Calculated properties

SnPb3Se2Te2 (C2/m), (100) surface, 14.4 Å film by DFT (PBEsol) -> γ_surf 0.38 J/m^2
SnGe (F-43m), (110) surface, 4.4 Å film, hydrogen-capped by DFT (PBE) -> surface energy referenced to the bulk and molecular H2 0.397 J/m^2
CuPt-ordered In2AsSb, substitutional Si impurity at the Sb site, 1 in 7 by DFT (PBEsol) -> substitution energy E_sub 0.89 eV
Si3Ge2Sn (010) surface (Imm2), 4.0 Å film, hydrogen-capped by PW91 (remark: doubtful: it includes the strain energy of another functional's geometry) -> surface energy referenced to the bulk and molecular H2 0.217 J/m^2
Hf6S10TeSe, free-standing 2D crystal by DFT-LDA -> ionization potential (IP) 5.88 eV
zinc-blende BSb (110) surface, 9.2 Å film by vdW-DF-cx -> ionization potential (IP) 4.83 eV
half-Heusler YPtBi, substitutional Si impurity at the Bi site, 1 in 8 by r2SCAN meta-GGA -> substitution energy E_sub 0.50 eV
NiCu3 (010) surface (C2/m), 7.5 Å film by DFT (PBEsol) -> γ_surf 2.09 J/m^2
Ti3C2F (P-4m2), substitutional N impurity at the C site, 1 in 8 by DFT (PBEsol) -> substitution energy E_sub -2.20 eV
Sr2HfSnO6 (I4/m), neutral O vacancy (6-fold site), 30-atom cell, from the pure elements by MACE-MPA-0+D3(BJ) (machine-learned potential) -> ΔEf 5.80 eV
WZ AlAs by GFN1-xTB (tight binding) -> second-order elastic constant C44 22.10 GPa
FeVSi2 (001) surface (P21), 9.1 Å film by DFT-LDA (remark: doubtful) -> vacuum work function 4.04 eV
Cd2HgSeTe2 (P3m1) by PET-OMat-S (machine-learned potential) -> second-order elastic constant C44 13.03 GPa, Poisson's ratio (Voigt–Reuss–Hill average) 0.324
zinc-blende TaC (110) surface, 6.8 Å film by DFT-LDA (remark: doubtful: it includes the strain energy of another functional's geometry) -> γ_surf 2.48 J/m^2; vs expt.: TaC (phase not stated): mean surface energy 1.29 J/m² (1373 K)
GaAlN2 (P4/mmm), (110) surface, 6.2 Å film by DFT (PBEsol) -> ionization potential (IP) 4.35 eV
MgAg2Cd (110) surface (Fm-3m), 9.3 Å film by DFT (PBEsol) -> γ_surf 0.94 J/m^2
In3PSbAs (Pmm2) by r2SCAN meta-GGA -> ΔEf -0.31 eV per atom
Ga3P2As (11-20) surface (P3m1), 5.8 Å film by DFT (PBEsol) -> γ_surf 0.84 J/m^2
hcp Gd by RPBE -> net spin moment 7.81 μ_B/atom; vs expt.: saturation moment per atom 7.55 μB (literature value for single crystal)
fluorite-type BaCl2 (111) surface, 17.1 Å film by DFT-LDA -> E_vac − E_CBM 2.32 eV
NbMoN2 (P-6m2), (11-20) surface, 4.4 Å film by DFT (PBEsol) -> average nearest-neighbor distance ⟨dNN⟩ 2.016 Å, slab thickness d between the centres of the outermost atoms 2.879 Å, shortest interatomic distance 1.993 Å
Y2AlSnGe2 (100) surface (C2/m), 20.8 Å film by DFT (PBEsol) -> vacuum work function 3.07 eV
FeB-type TiSi (Pnma), (001) surface, 9.9 Å film by r2SCAN meta-GGA -> γ_surf 2.58 J/m^2
marcasite-type RuTe2, substitutional Fe impurity at the Ru site, 1 in 8 by DFT (PBE) (remark: doubtful) -> cell parameter a 5.337 Å, lattice constant b 6.440 Å, c-axis lattice parameter 4.043 Å, average bond length at the dopant site (6 nearest neighbors) 2.596 Å, lattice volume change on a per-atom basis -1.045 %
KO (P-62m) by PBE+D2 (remark: doubtful: it includes the strain energy of another functional's geometry) -> ΔEf -1.16 eV per atom; vs expt.: K2O2 (Cmce): formation enthalpy -495.8 kJ/mol (298 K)
InAl3P4 (11-20) surface (P3m1), 9.9 Å film by HSE06@PBE -> calculated band gap 2.31 eV
AlBSb2 (R3m), substitutional Si impurity at the B site, 1 in 7 by SevenNet-0 (machine-learned potential) -> substitution energy E_sub -0.69 eV
BaSrZr2O6 (I-42m), substitutional N impurity at the O site (site 1 of 2), 16.7% N by DFT (PBE) -> net spin magnetisation per cell 1 μ_B, highest spin moment of any atom 0.510 μ_B
CsCl-type KI (110) surface, 12.3 Å film by DFT (PBE) -> average nearest-neighbor distance ⟨dNN⟩ 3.694 Å, slab thickness d between the centres of the outermost atoms 9.285 Å, shortest interatomic distance 3.651 Å
Al6SiGe (P-6m2), Zn substituting for Ge, 25% Zn by r2SCAN meta-GGA -> DOS within ~0.4 eV of EF 0.400 states/eV per atom
cuprite-type Ag2O by HSE06 hybrid DFT -> calculated Eg (direct) 1.126 eV; vs expt.: band gap 1.46 eV (p-type)
Li2PdAl (F-43m), (110) surface, 4.3 Å film by DFT (PBE) -> average nearest-neighbor distance ⟨dNN⟩ 2.546 Å, slab thickness d between the centres of the outermost atoms 2.993 Å, shortest interatomic distance 2.461 Å